Calculated properties

CsNaMgCdBi2 (Pmm2) by HSEsol → calculated smallest direct gap 0.259 eV
CH2N4 (No. 1) by DFT-LDA (remark: doubtful) → hole mass (harmonic mean over directions) 3.108 m_e
Ta2ZrC (No. 65) by SG4 (remark: without LO-TO splitting) → top optical phonon 755 cm-1
PtPd2Ti3Ge2Si (No. 38), uniaxial [001] strain of +3% by DFT-LDA → density of states within about 0.2 eV of the Fermi level 0.529 states/eV per atom
Hf3TeSeS4, sheet by GGA-PBEsol → calculated smallest direct gap 1.269 eV
SnAl2ZnN4 (No. 6) by HSE → mean electron mass 0.22 m_e
Cu2Cr (No. 62) by vdW-DF (remark: not the ground state; doubtful: it includes the strain energy of another functional's geometry) → energy of formation 0.41 eV/atom
Ni3Nb2Si4 (No. 164) by SCAN → density of states within about 0.2 eV of the Fermi level 0.364 states/eV per atom
CuMn4Hf5 (No. 123), uniaxial [110] strain of -1.2% by GGA-PBEsol → mean transverse strain 0.460 %
Pb5Be2S5Se2 (No. 8) by HSE → calculated band gap 1.25 eV
alpha′-InAg3 (No. 221) by HSE03 → volume 18.7 Å³/atom; vs expt.: volume = 17.79 Å³/atom (diffraction)
Ba2PBr (No. 166) by SevenNet-l3i5 (machine-learned potential) → volume 37.9 Å³/atom